zincblende HgTe, [110] axis strained uniaxially by -1.6%; MACE-MPA-0 (machine-learned potential); volume: 36.8 Å^3/atom [observed: unstrained HgTe (F-43m): volume = 33.85 Å³/atom (diffraction)]
Zn4SiGe3N8 (P1, no. 1), [010] axis strained uniaxially by -1.2%; DFT-r2SCAN; electron effective mass: 0.24 mₑ
Nb2TaC3 (Cm, no. 8); DFT-r2SCAN; electronic density of states near the Fermi level (within about 0.2 eV): 0.779 states/eV per atom
SnC (P-6m2); DFT (LDA) (remark: doubtful: it includes the strain energy of another functional's geometry); structural energy difference relative to the P63mc form: 802.6 meV per atom
Sb2Se3, freestanding sheet; DFT-PBEsol; EA: 4.45 eV
MoW2Si6 (C222, no. 21), uniaxially strained by -1.5% along [001], zero transverse strain; DFT-PBE (remark: doubtful: it includes the strain energy of another functional's geometry); strain energy: 9.607 meV per atom
Sn2ZnCdO6 (R3, no. 146), [0001] axis strained uniaxially by +0.75%; DFT-PBEsol; electron effective mass: 0.18 mₑ
HgSiN2 (Pna21, no. 33), pressurized to 2.5 GPa; revPBE+D3(BJ); volume: 12.0 Å^3/atom
B20 MnSi (P213), +0.5% biaxial strain in the (001) plane; DFT-PBE; volume: 11.7 Å^3/atom [observed: unstrained MnSi (P213): volume = 11.82 Å³/atom (diffraction)]
SnSi3 (P-3m1), -1% biaxial strain in the (10-10) plane; GFN1-xTB (tight binding); frequency of the lowest Γ-point optical mode (negative values denote imaginary frequencies): 28.60 cm^-1
SnHfZn2O6 (R3, no. 146), biaxially strained by +1.6% in the (11-20) plane, cell otherwise fixed; MACE-MPA-0 (machine-learned potential); strain energy: 6.084 meV per atom; average in-plane normal stress (+ tensile, − compressive): 5.139 GPa
SnPbTi2O6 (Pmm2, no. 25); DFT-PBEsol; E_f: -1.75 eV per atom